With r2SCANh, we obtain for triclinic Ba1 Ga2 Ge1 S6 (P1) (remark: without LO-TO splitting) a highest zone-center phonon of 413 cm⁻¹.
Calculations on orthorhombic B5 H2 K3 O10 (Fdd2) with r2SCANh (remark: without LO-TO splitting) yield a highest zone-center phonon of 2116 cm⁻¹.
Calculations on orthorhombic O16 Sn7 Ti1 (Immm) with hybrid DFT (HSE06) (remark: without LO-TO splitting) yield a highest zone-center phonon of 783 cm⁻¹.
Calculations on Sr3Ga2O6 (I4/mmm) with r2SCANh (remark: without LO-TO splitting) yield a highest zone-center phonon of 663 cm⁻¹.
With DFT (r2SCAN), we obtain for Sc2TiO5 (Cmcm) (remark: without LO-TO splitting) a highest zone-center phonon of 780 cm⁻¹.
Calculations on Ra5Nb2O10 (Cmc21) with r2SCANh (remark: without LO-TO splitting) yield a highest zone-center phonon of 793 cm⁻¹.
Calculations on orthorhombic Cd2 Mg1 S1 Se2 (Cmc2$_{1}$) with DFT (r2SCAN) (remark: without LO-TO splitting) yield a highest zone-center phonon of 343 cm⁻¹.
With r2SCANh, we obtain for 1:2 ordered perovskite Ba$_{3}$ZnTa$_{2}$O$_{9}$ (remark: without LO-TO splitting) a highest zone-center phonon of 826 cm⁻¹. In the lab, it shows a highest zone-centre phonon of 806 cm⁻¹ (polycrystal, Raman).
Calculations on trigonal Ba3 Nb2 O9 Zn1 (P$\bar{3}$m1) with DFT (r2SCAN) (remark: without LO-TO splitting) yield a highest zone-center phonon of 785 cm⁻¹. In experiments on it, the highest zone-centre phonon is 783.7 cm⁻¹ (powder, 295 K, Raman).
Calculations on monoclinic Ag1 Cu1 Mg1 S4 Si1 (Pc) with DFT (r2SCAN) (remark: without LO-TO splitting) yield a highest zone-center phonon of 520 cm⁻¹.
Calculations on tetragonal Mo1 O6 Sn2 (P4$_{2}$/mnm) with HSEsol (remark: without LO-TO splitting) yield a highest zone-center phonon of 790 cm⁻¹.
With HSEsol, we obtain for Cs2P3 (Fmmm) (remark: without LO-TO splitting) a highest zone-center phonon of 545 cm⁻¹. When Cs2P3 (Fmmm) is measured, the highest zone-centre phonon is 507 cm⁻¹ (Raman and IR spectra).
Calculations on La3In5O12 (Ia-3d) with r2SCAN0 (remark: without LO-TO splitting) yield a highest zone-center phonon of 689 cm⁻¹.
With r2SCAN+rVV10, we obtain for tetragonal In2 S2 Te1 (I4$_{1}$md) (remark: without LO-TO splitting) a highest zone-center phonon of 349 cm⁻¹.
With r2SCANh, we obtain for monoclinic Cs2 O11 Ti5 (C2/m) (remark: without LO-TO splitting) a highest zone-center phonon of 943 cm⁻¹.
With hybrid DFT (HSE06), we obtain for CdSiP2 (I-42d) (remark: without LO-TO splitting) a highest zone-center phonon of 490 cm⁻¹.